C2H5N9Te (P21/c): calculated and measured properties

Volume: calculated: r2SCAN+rVV10 11.89 Å³/atom | measured: 12.41 Å³/atom (200 K, diffraction)